crystal; space group; functional; remark; computed band gap [eV]; experiment
Fe3Co2NiSi2; Amm2; r2SCAN; -; 0.00; -
KCr3Te3; P63/m; r2SCAN; -; 0.66; -
InGa18AlN20; Pmm2; r2SCAN; -; 1.74; -
Rb4TlZr7Ti4Nb7O42; P1; HSE06; -; 4.89; -
LaGa(BO3)2; R-3; r2SCAN; -; 5.06; -
Pb3GeTe4; I-43m; HSE06; -; 1.17; -
Y3Te4; R-3m; r2SCAN+rVV10; -; 0.00; -
Ta9Fe11Sb10; P-4m2; r2SCAN; -; 0.00; -
AgAuSiSe3; Cc; HSE06; -; 2.32; -
NaMg2BiSe; P21/c; HSE06; -; 1.71; -
CaCdSeS; R3m; HSE06+D3; -; 3.02; -
InGe2Se; P3m1; HSE06+D3; -; 0.88; -
Sc6Mg2Zn; I4/mmm; LDA; -; 0.00; -
LiAlSiS4; P-42c; HSE06; -; 4.06; -
Li6SrCa6; Immm; r2SCAN; -; 0.00; -
Pb3BiNiNb3O13; Cc; HSE06; -; 2.04; -
CaInGaO4; Pnma; HSE06; -; 4.15; -
Ti9Sn4O26; I41/amd; B3LYP; -; 3.85; -
Ca3Ge2Cl12; C2/m; HSE06; -; 4.86; -
3R-CuScO2; -; HSE06; -; 3.60; optical gap = 3.88 eV (3-layer polytype, powder, UV-vis absorption spectra)
Cu2GaBS4; Pna21; r2SCAN; -; 1.72; -
Na4CdP2; C2; HSE06; -; 1.21; -
chalcopyrite MgSiN2; -; r2SCAN; -; 4.04; MgSiN2 (Pna21): band gap = 5.6 eV (X-ray emission and absorption)
Ba2InTaS6; P21/c; HSE06; -; 1.62; -
TiGeO4; P21212; HSE06; -; 3.81; -
Cs3AsTe3; P213; HSE06; -; 2.24; -
β-PrZnPO; -; GW (G0W0 from r2SCAN); 4f levels left out; 2.09; -
LiBeN; P63/mmc; HSE06+D3; -; 4.86; -
PbTiTeO6; Pna21; r2SCAN; -; 2.14; -
Ta4CoSi; Cmmm; r2SCAN; -; 0.00; -
LaAsS3; Pna21; r2SCANh; -; 1.89; -
NaMgBr3; Pnma; DD-RSH-CAM with spin-orbit coupling; -; 6.36; -